Calculated properties

- K2N3I (P4/mbm): r²SCAN occupation n_3p per K atom 6.0, occupied K 3p band center relative to the valence band maximum -12.71 eV, occupation n_2p per N atom 3.3, occupied N 2p band center relative to the valence band maximum -4.13 eV, occupation n_5p per I atom 5.7, occupied I 5p band center relative to the valence band maximum -0.97 eV
- CsCl-type AlCo: r²SCAN normalized volume derivative of the magnetic moment, (V/M)(dM/dV) 5.17, bulk modulus 174 GPa; vs experiment: bulk modulus 162 GPa
- Sm2B4O9 (P-1): r²SCAN ΔHf -3.10 eV/atom
- ordered BaPdSb0.5As0.5 (P-6m2): r2SCAN+rVV10 minimum Pd–As interatomic distance 2.58 angstrom, minimum Pd–Sb interatomic distance 2.58 angstrom, minimum Ba–Pd interatomic distance 3.42 angstrom
- TlAgPo (Pnma): r2SCAN+rVV10 mean Bader charge on silver atoms 0.03 e, mean Bader charge on thallium atoms 0.39 e, mean Bader charge on polonium atoms -0.41 e
- PdNiCa (Imma): r²SCAN modulus of rigidity (G) 43.6 GPa, modulus of elasticity in tension 115 GPa, Poisson ratio 0.31, theoretical density 6.73 g/cm3, bulk modulus 103 GPa, A^U 0.23
- Pt4Rh3Ru2 (C2/m): r²SCAN mean interband ε″ (800–2500 nm) 114
- TiCo4Al3 (I4/mmm): r²SCAN principal component of the electric field gradient at the titanium site 0.21 ×10²¹ V/m², electric field gradient asymmetry η at the titanium nucleus 0.00, magnitude of e²qQ/h at the Ti site 1.23 MHz, highest-frequency Ti NQR line 0.264 MHz, principal component of the electric field gradient at the cobalt site 1.95 ×10²¹ V/m², electric field gradient asymmetry η at the cobalt nucleus 0.01
- CuPd3Sr2Si2 (P3m1): r²SCAN mean Bader charge on strontium atoms 1.40 e, mean Bader charge on palladium atoms -0.88 e, mean Bader charge on copper atoms -0.22 e, mean Bader charge on silicon atoms 0.03 e
- AuIrY2 (P4/mmm): r²SCAN N(EF) with SOC 0.55 per eV per atom
- SnTiNaCl6 (C2/c): r2SCAN+U+rVV10 occupied Cl 3p band center relative to the valence band maximum -3.04 eV
- HfNa2TeO6 (R-3): r²SCAN r²SCAN energy gap without spin-orbit interaction 3.72 eV
- Li2Mg[B6O7(OH)6]2·2H2O (P-1): r2SCAN+rVV10 mean Bader charge on lithium atoms 0.91 e, mean Bader charge on magnesium atoms 1.77 e, mean Bader charge on hydrogen atoms 0.63 e, mean Bader charge on boron atoms 2.43 e, mean Bader charge on oxygen atoms -1.53 e
- AgB2S4O16 (P-1): r²SCAN bandgap pressure coefficient αP 41.5 meV/GPa, theoretical change in band gap per unit volumetric strain -0.84 eV, theoretical rate of change of the minimum vertical gap with the natural logarithm of volume -1.45 eV, bulk modulus 20.3 GPa
- AgIr2B2 (I4/mmm): r²SCAN principal component of the electric field gradient at the silver site 4.29 ×10²¹ V/m², electric field gradient asymmetry η at the silver nucleus 0.00, principal component of the electric field gradient at the boron site -1.44 ×10²¹ V/m², electric field gradient asymmetry η at the boron nucleus 0.00, magnitude of e²qQ/h at the B site 1.41 MHz, highest-frequency B NQR line 0.705 MHz
- Bi3AlCa3 (Cmce): r2SCAN+rVV10 average QTAIM atomic volume of Ca 16.1 Å^3, average QTAIM atomic volume of Al 12.0 Å^3, average QTAIM atomic volume of Bi 54.1 Å^3